Computed values

[PBEsol] W (Im-3m): DOS within ~0.2 eV of E_F = 0.456 states/eV per atom, average Fermi velocity = 8.199 10⁵ m/s, orientationally averaged unscreened plasma frequency = 7.771 eV, product of resistivity and electron mean free path, averaged over directions = 7.949 10⁻¹⁶ Ω m²; vs experiment: plasma energy 6.41 eV (Drude fit by eye to infrared optical constants); W (Im-3m): product of resistivity and mean free path 10.1 10⁻¹⁶ Ω m² (film, by Fuchs' model, Fuchs-Sondheimer fit of resistivity against thickness)